Simulation summary

Calculations on Au1 Ba6 Bi3 Cu2 (Immm) with BEEF-vdW yield a theoretical direct gap E$_{g}$,dir of 0.616 eV. Calculations on Cs1 K1 O2 Pd1 (C2/m) with HISS yield a theoretical direct gap E$_{g}$,dir of 4.260 eV. With r²SCAN, we obtain for Be3 Cd2 S3 Se2 (R3m) a theoretical direct gap E$_{g}$,dir of 1.553 eV. With TASK, we obtain for Na3H2F (P-3m1) a theoretical direct gap E$_{g}$,dir of 7.508 eV. Calculations on high-pressure hexagonal lithium carbonate with DD-PBE0 yield a theoretical direct gap E$_{g}$,dir of 8.416 eV. When Li2CO3 (C2/c) is measured, the optical gap is 7.5 eV (roughly, between 7.1 and 7.6 eV by the onset's assumed shape, at 295 K, by reflection electron energy loss spectroscopy). Calculations on Ca1 F1 O1 (C2/m) with HSE yield a theoretical direct gap E$_{g}$,dir of 6.120 eV. With revM11, we obtain for Al1 As1 B1 N1 (R3m) (-3% (11-20) biaxial strain) a theoretical direct gap E$_{g}$,dir of 6.505 eV. Calculations on Rb4Li2BiSb (Amm2) (-3% uniaxial strain along [001]) with GW (G0W0 from r2SCAN) yield a theoretical direct gap E$_{g}$,dir of 1.551 eV.